DFT results

hexagonal close-packed magnesium was studied in DFT-PBEsol, where its stiffness matrix element C33 equals 69.80 GPa, its stiffness matrix element C44 equals 19.03 GPa, its polarization-averaged intraband plasma energy equals 7.739 eV, its ħω_p,ab equals 7.571 eV, its free-carrier plasma energy in the c direction equals 8.064 eV and its mean ρ0 × λ over crystal directions equals 9.478 10⁻¹⁶ Ω m². In the lab, it shows a C33 of 61.7 GPa (hcp, single crystal, 298 K) and a C44 of 16.4 GPa (single crystal, 298 K).

wurtzite zinc sulfide [P63mc] (at 4 GPa) was studied in GW (G₀W₀@PBEsol), where its theoretical direct band gap equals 3.639 eV. Experiment gives ZnS (2H, P63mc) at ambient pressure a band gap of 3.91 eV (2 K, gap at Gamma).

hexagonal cadmium telluride was studied in Stillinger-Weber (force field), where its average volume per atom equals 34.4 Å³/atom. In the lab, CdTe (F-43m) shows a volume of 34.01 Å³/atom (diffraction).

Within PET-OMAD-S (machine-learned potential), rhombohedral ordered Cd0.5Zn0.5Te [R3m] is found to have an average volume per atom of 31.1 Å³/atom.

β-cristobalite silica [I-42d] (+3% (001) biaxial strain, out-of-plane dimension fixed) was studied in DFT (r2SCAN), where its mean nearest-neighbor separation equals 1.612 angstrom, its smallest first-neighbour distance of silicon equals 1.612 angstrom and its longest Si bond length in the first coordination shell equals 1.612 angstrom.

cubic cesium auride [Pm-3m] (-1.2% [001] uniaxial strain) was studied in PBEsol+D3 (remark: doubtful), where its me* equals 0.22 m0.

Within DFT-PBEsol, K4ClF3 [Pm-3m] is found to have an average high-frequency dielectric constant of 2.103, an orientationally averaged refractive index in the long-wavelength limit of 1.450 and a refractive index difference ne − no of 0.000.

Within LAK, Nb [Im-3m] is found to have a stiffness matrix element C44 of 14.68 GPa, a νH of 0.428, a longitudinal wave speed cL in a polycrystal of 4.844 km s⁻¹, a vt (polycrystal) of 1.723 km s⁻¹ and a θD from the mean sound velocity of 218.4 K. Experimentally, it has a C44 of 28 GPa (bcc, single crystal, ultrasonic), a Poisson's ratio of 0.38 (bcc, 293 K), a longitudinal speed of sound of 4.92 km/s (polycrystal, 293 K), a transverse speed of sound of 2.076 km/s (298 K, quasi-isotropic) and a Debye temperature of 275 K (bcc, calorimetric, approximate).

Within PET-OMAD-S (machine-learned potential), Heusler HfPd2Al (at 16 GPa) (remark: without LO-TO splitting) is found to have a highest-frequency Γ mode without LO–TO splitting of 284 cm^-1.

cubic InB3N4 [P-43m] ((001)-plane biaxial strain: -0.75%) was studied in PBEsol on HSE06 bands+SOC, where its orientation-averaged electron mobility at 300 K equals 101.0 cm2/V·s, its 300 K electron mobility averaged within the strain plane equals 75.92 cm2/V·s and its electron mobility μe normal to the strain plane at 300 K equals 151.0 cm2/V·s.

Within DFT-PBEsol, zinc-blende CdS [F-43m] (at 0.5 GPa) (remark: without LO-TO splitting) is found to have a highest-frequency Γ mode without LO–TO splitting of 238 cm^-1. Experimentally, CdS (F-43m) has a highest zone-centre phonon of 246 cm⁻¹ (film, 4.1 nm, 100 K, in situ resonant Raman).

Within DFT-PBEsol, trigonal BaAlGeH [P3m1] is found to have a cell parameter a of 4.328 angstrom, a c lattice constant of 5.089 angstrom, a D_calc of 4.785 g/cm3 and a mean nearest-neighbor separation of 2.148 angstrom. In the lab, BaAlGeH (P3m1) shows a = 4.344 Å (295 K, powder X-ray diffraction).